Task: estimate the r2SCAN meta-GGA result for MgTiO3 in P-1.
Answer: atomic volume 14.2 Å^3/atom
Experiment gives MgTiO3 (R-3) a volume of 10.25 Å³/atom (diffraction).

Q: What does r2SCAN meta-GGA give for Mg5Zr4 in I4/mmm?
A: The atomic volume is 22.8 Å^3/atom.

Task: estimate the HSE12 result for Rh3Sn in Fmmm.
Answer: atomic volume 14.8 Å^3/atom

Q: What does r2SCAN meta-GGA give for ordered Sn0.25Ge0.75Se2 in C2?
A: The atomic volume is 29.3 Å^3/atom.